First-principles data

compound; symmetry; case; method; remark; result; experiment
Ru2CuAl(100); No. 31; film thickness 6.5 Å; PBEsol; -; "mean distance to the nearest neighbour 2.545 Å; distance between the film's outermost nuclei 4.576 Å; shortest distance between two atoms 2.487 Å"; -
CuNi3Sn2(001); No. 71; film thickness 12.8 Å; PBE; -; work function 4.41 eV; -
RuIrZnSn; P4mm; (110) surface, 8.8 Å film; PBEsol; -; work function 4.80 eV; -
SnGe2SeTe2(11-20); No. 156; film thickness 6.3 Å; PBE0@PBE; -; calculated band gap 1.32 eV; -
ordered Hf0.5Ti0.5S2; No. 7; Cl_S (site 4 of 4), site fraction 1/16; PBEsol; doubtful: it includes the strain energy of another functional's geometry; substitution energy -0.38 eV; -
K2TaSbO6; No. 225; Cl_O, site fraction 1/24; LDA; doubtful: it includes the strain energy of another functional's geometry; substitution energy 4.61 eV; -
ordered SnS0.5Se0.5; No. 38; -; GLLB-SC; doubtful: the k-points may have missed a band edge, or a crossing of bands; calculated band gap 0.81 eV; -
Bi3SbSeTe5(010); No. 8; film thickness 4.3 Å; PBEsol+D3; doubtful: it includes the strain energy of another functional's geometry; surface energy 0.51 J/m²; -
ordered In0.5Ga0.5Se0.5Te0.5; No. 160; two-dimensional structure, 3 ML; PBEsol; -; calculated band gap 0.66 eV; -
CaCu5-type YNi5; -; -; PBEsol; -; net magnetic moment 0.23 μB per atom; -
Fe4N; No. 221; -; PBE+U; -; "density of states within about 0.4 eV of the Fermi level 0.453 states/eV per atom; spin polarisation near the Fermi level -79.99 %; largest spin moment on one atom 3.195 μB"; ordered moment 3 μB (perovskite type, for Fe, Fe(e) site)
WMoS2Se2; Pm; -; PET-MAD-S 1.6+D3(BJ) (machine-learned potential); -; bulk modulus 52 GPa; -
ordered Sn0.25Si0.75(010); No. 42; slab thickness 19.2 Å, H-passivated; RPBE; -; ionization potential 4.18 eV; -
W2MoSiGe5; No. 5; -; PET-MAD-S 1.6 (machine-learned potential); -; volume 14.6 Å³ per atom; -
B1 RbF; -; -; PBE; -; "lattice constant a 5.741 Å; density 3.667 g/cm³; mean distance to the nearest neighbour 2.871 Å; shortest distance between two atoms 2.871 Å"; a = 5.652 Å (fcc, 298 K), density 3.74 g/cm³ (rock-salt)
Nb2CTe; Imm2; (100) surface, 6.4 Å film; PBE; -; "mean distance to the nearest neighbour 2.176 Å; distance between the film's outermost nuclei 4.932 Å; shortest distance between two atoms 1.560 Å"; -
Hf4C3N; R-3m; (11-20) surface, 8.2 Å film; r²SCAN; doubtful: it includes the strain energy of another functional's geometry; surface energy 3.69 J/m²; -
tetragonal γ-LiAlO2(001); -; film thickness 4.7 Å; PBEsol; -; "mean distance to the nearest neighbour 1.732 Å; distance between the film's outermost nuclei 3.352 Å; shortest distance between two atoms 1.670 Å"; -
MoP; P3m1; neutral B interstitial, 36-atom cell; r²SCAN; -; density of states within about 0.4 eV of the Fermi level 0.328 states/eV per atom; -
InAlO3; No. 155; Pb_In, site fraction 1/8; PBE; -; "net spin moment of the cell 0.926 μB; largest spin moment on one atom 0.217 μB"; -
Li2HfO3; C2/m; (100) surface, 14.0 Å film; PBEsol; -; ionization potential 6.01 eV; -
alpha-TiBr3; -; -; PBE+D3(BJ); -; volume 26.5 Å³ per atom; volume 28.21 Å³/atom (diffraction)
IrPtGeSi(100); No. 31; film thickness 3.6 Å; vdW-DF2; -; density of states within about 0.2 eV of the Fermi level 0.466 states/eV per atom; -
bcc K(001); -; film thickness 5.2 Å; r²SCAN; doubtful; density of states within about 0.2 eV of the Fermi level 0.805 states/eV per atom; -